formula  space group  case  expt.  theory  remark  volume [Å³ per atom]
ordered CdS$_{0.6}$Te$_{0.4}$  I$\bar{4}$m2  -1.5% uniaxial deformation along [001]  -  Stillinger-Weber (force field)  -  28.1
AuCu$_{3}$O$_{2}$  P2  -  -  PBEsol  -  13.6
Ti4Al3  P6/mmm  -  -  PET-MAD-S 1.6 (machine-learned potential)  -  16.2
Bi$_{2}$O$_{2}$BrI  P4mm  -  -  PBEsol+D3(BJ)  doubtful: it relaxed to a cell whose proportions differ from the given one's by over 8%  21.2
MgCdGe$_{2}$As$_{4}$  I$\bar{4}$  -1% uniaxial deformation along [100]  -  r2SCAN  -  24.9
ScGaAl$_{2}$N$_{4}$  Pm  8 GPa  -  PET-MAD-S 1.6 (machine-learned potential)  -  11.1
ZrIr$_{2}$Ga  P4/mmm  -  -  LAK  -  16.3
MoNi$_{3}$  Pm$\bar{3}$n  -  MoNi3 (Pmmn): volume 11.90 Å³/atom (diffraction)  LDA  -  11.3
Sc$_{2}$MoB$_{6}$  P6/mmm  -  -  r2SCAN  -  9.4
V$_{4}$Cr  R$\bar{3}$m  -  -  HSE06  -  12.6
SnGe$_{2}$C  R3m  -  -  HSE06  -  19.3
CuIn$_{2}$AsTe$_{2}$  I$\bar{4}$m2  -  -  r2SCAN  -  29.7
HfTaSi  Ima2  -  -  r²SCAN+SOC  -  17.1
RbBrF2  R-3m  -  -  PBEsol+D3(BJ)  -  25.8
ordered In$_{0.4}$Ga$_{0.6}$N  Imm2  -  -  r2SCAN  -  12.9
AlInO$_{2}$Cl$_{2}$  Pmm2  -  -  rVV10  -  17.5
GaN  R3m  -  GaN (P63mc): volume 11.52 Å³/atom (diffraction)  Tersoff (force field)  -  11.4
Ca2WO5  C2/c  -  -  r2SCAN  -  13.1
AgAuAl$_{2}$O$_{4}$  P$\bar{6}$m2  1/1 SL  -  PBEsol  -  11.0
BaCaSnBi  Pmmm  -  -  r2SCAN  -  34.0
TlScF$_{6}$  R$\bar{3}$  -  -  r2SCAN  doubtful: two programs disagree under PBEsol  15.3
In$_{2}$Te  R$\bar{3}$m  4 GPa  -  HSE06  -  27.8
LiCdP  R$\bar{3}$m  -  -  LDA  -  18.0
Ti$_{2}$CuPtGa$_{2}$  P$\bar{6}$m2  -  -  SevenNet-l3i5 (machine-learned potential)  -  15.2
TaMoCuPt  Pmmm  -  -  BEEF-vdW  -  15.4
MgZnO2  Pmmn  -  -  PET-MAD-S 1.6 (machine-learned potential)  -  9.5
Cu2CdGeTe4  I-42m  at 1 GPa  -  PBEsol  -  27.4
NiAlP  F-43m  -  -  HISS  -  13.0
Ca$_{4}$AsSeSCl  I$\bar{4}$m2  +1% uniaxial deformation along [100]  -  r²SCAN+D3(BJ)-ATM  -  25.0
RuPt  Pm$\bar{3}$m  -  -  PET-OMAD-S (machine-learned potential)  -  14.5
ZnInAsS  R3m  -  -  PBEsol  -  23.9
ordered Mg$_{0.5}$Zn$_{0.5}$S  Pmmn  -  -  PBEsol  -  16.6